First-principles data

Calculations on zinc-blende BeO with MS2 yield a theoretical minimum direct band gap of 8.157 eV. Experimentally, BeO (wurtzite, P63mc) has a band gap of 10.6 eV. With mBEEF, we obtain for Zn$_{2}$SiO$_{4}$ in I-42m, no. 121 (+1% uniaxial strain along [001]) a theoretical minimum direct band gap of 4.017 eV. In experiments on unstrained Zn2SiO4 (willemite, R-3), the band gap is 5.4 eV. Calculations on La$_{3}$As$_{2}$O in Immm, no. 71 with SevenNet-0 (machine-learned potential) yield an E$_{f}$ of -1.89 eV/atom. With PET-OMAD-S (machine-learned potential), we obtain for Ca3CuAl3Sn2 in P-62m (remark: without LO-TO splitting) a highest optical phonon frequency at Γ of 302 1/cm.